hexagonal LiPtGa in P6_3/mmc, no. 194
functional: DFT-HSE06
remark: without LO-TO splitting
highest zone-center phonon: 451 cm⁻¹

cubic ZrNiCuAl in F-43m, no. 216
functional: DFT-PBEsol
bulk modulus: 154 GPa

Pb2BiNbO6 in C2/m
functional: DFT-PBEsol
volume: 14.8 Å³ per atom

cubic FeSi2 (iron disilicide) in Fm-3m, no. 225, +1% equibiaxial strain in (111)
functional: r2SCAN+rVV10
volume: 12.8 Å³ per atom
experimental value: unstrained FeSi2 (P4/mmm): volume 12.88 Å³/atom (diffraction)

monoclinic Cu2Au2Ag in C2/c, no. 15
functional: DFT-r2SCAN
lattice constant a: 4.904 Å
lattice constant b: 13.65 Å
lattice constant c: 4.893 Å
density: 13.77 g/cm³
mean distance to the nearest neighbour: 2.670 Å
β of the conventional cell: 112.1 °

rhombohedral LaAuO2 in R-3m, no. 166, +0.5% equibiaxial strain in (0001)
functional: N12
energy relative to the unstrained cell: 0.329 meV/atom
mean in-plane stress, positive in tension: 0.808 GPa

trigonal Zr2SnSe6 in P-3m1, no. 164
functional: r2SCAN+rVV10+SOC
volume: 25.9 Å³ per atom

Ca6Te2S3Se in C2
functional: DFT-PBEsol
static dielectric constant: 13.8

D022-Mn3Ga in I4/mmm, +1% uniaxial strain along [001]
functional: PET-OMat-S (machine-learned potential)
lowest optical phonon at the zone centre (negative if imaginary): 188.2 cm⁻¹

AgAlSe2 in R-3m
functional: DFT-HSE06
volume: 20.1 Å³ per atom
experimental value: AgAlSe2 (I-42d): volume 23.83 Å³/atom (diffraction)

orthorhombic Cs2AuP in Cmcm, no. 63
functional: DFT-r2SCAN
formation energy: -0.59 eV per atom

cubic HfAuGa in F-43m, no. 216
functional: DD-PBE0
calculated smallest direct gap: 1.093 eV